We ran rev-vdW-DF2 on Ga2TeS (#160) (-3% uniaxial strain along [1-100]) and found that its electron band mass is 0.15 m_e.
We ran HSE06 on CaMgSn2Al (#119) and found that its density of states within about 0.2 eV of the Fermi energy is 0.249 states/eV per atom.
When CsRb2Au3Sb2 (R-3m) is calculated with WC, the hole eff. mass (directional harmonic avg.) is 0.423 m_e, the Hill-averaged shear modulus GH is 9.29 GPa, the modulus of elasticity (Hill average) is 24.07 GPa, the elastic stiffness coefficient c11 is 29.66 GPa and the elastic stiffness coefficient c12 is 11.13 GPa.
We ran mBEEF on Ta2MoCo6Al3 (P4/mmm) and found that its density of states within about 0.4 eV of the Fermi energy is 0.574 states/eV per atom.
We ran SCAN on In2Al4P5Sb (#156) and found that its calculated Eg^dir is 0.951 eV.
When Ag2CuGeSe2Te2 (#1) is calculated with PET-MAD-S 1.6 (machine-learned potential), the V/N is 27.2 Å^3/atom.
We ran r²SCAN on Sr2ScRuO6 (#123) (P4/mmm order with 33% unlike pairs) and found that its ρ is 5.416 g/cm3 and its average nearest-neighbor distance is 2.115 Å.
When SrEu3Mg4 (#123) is calculated with PET-OMat-S (machine-learned potential), the elastic stiffness coefficient c44 is 24.37 GPa, the Hill-averaged Poisson ratio is 0.225, the longitudinal sound velocity vl (polycrystalline) is 3.156 km/s, the speed of sound (shear waves, polycrystal) is 1.881 km/s and the Debye temperature ΘD from the average sound velocity is 193.0 K.
When CdZn3Se3Te (#46) is calculated with HSE06, the E_f is -0.75 eV per atom.
When BaSe (P63mc) is calculated with GGA-PBEsol, the V/N is 41.5 Å^3/atom. As measured, BaSe (Fm-3m) has a volume of 35.94 Å³/atom (diffraction).
When USn (#166) is calculated with HSE06 (remark: doubtful: it relaxed to a cell whose proportions differ from the given one's by over 8%), the density of states within about 0.2 eV of the Fermi energy is 0.581 states/eV per atom, the degree of spin polarisation around EF is 0.49 % and the highest spin moment of any atom is 2.054 Bohr magnetons.
When CuAsN2 (#5) is calculated with GGA-PBEsol, the V/N is 11.5 Å^3/atom.
We ran GGA-PBEsol on Pd3Sn4 (#12) and found that its V/N is 20.2 Å^3/atom.
We ran PET-MAD-S 1.6+D3(BJ) (machine-learned potential) on PAt3 (#148) (on the lattice of AsAt3) and found that its bulk modulus B0 is 8 GPa.
We ran HSE06 on La2Zr2O7 (Fd-3m) (-1% biaxial strain in the (001) plane) (remark: doubtful) and found that its hole eff. mass (directional harmonic avg.) is 0.802 m_e.
When CaIrP (#26) is calculated with vdW-DF-cx (remark: doubtful: it includes the strain energy of another functional's geometry), the E_f is -0.93 eV per atom.
We ran GGA-PBEsol on LaPtAu2 (#15) and found that its V/N is 21.1 Å^3/atom.
We ran r²SCAN on Mg2CdGeS4 (#8) (remark: doubtful: it includes the strain energy of another functional's geometry) and found that its E_f is -1.04 eV per atom.
When L12 TiPd3 (-2.4% biaxial strain in the (111) plane) is calculated with r²SCAN, the lowest zone-center optical phonon frequency (negative if imaginary) is 136.3 cm⁻¹.
We ran HSE06+BSE on 6H-SiC and found that its refractive index n at 589 nm with electron-hole interaction is 2.656. As measured, it has a refractive index of 2.67 (α, 6H).
We ran MS1 on Zr5Au3 (#123) (remark: doubtful: it includes the strain energy of another functional's geometry) and found that its E_f is -0.55 eV per atom.
When ScInGaAlS6 (R3) is calculated with r²SCAN (remark: without LO-TO splitting), the ω_max(Γ) is 348 cm⁻¹.
We ran LDA on NbCrN (#129) (+1.6% biaxial strain in the (100) plane) and found that its density of states within about 0.2 eV of the Fermi energy is 0.376 states/eV per atom.
When Fe2AlB2 (#65) (+3.6% shear strain between [100] and [001]) is calculated with TASK, the density of states within about 0.2 eV of the Fermi energy is 0.222 states/eV per atom, the degree of spin polarisation around EF is -9.99 % and the highest spin moment of any atom is 1.742 Bohr magnetons. When unstrained Fe2AlB2 (Cmmm) is measured, the ordered moment is 1.19 μB (powder, for Fe, 2 K, saturation magnetization per Fe atom).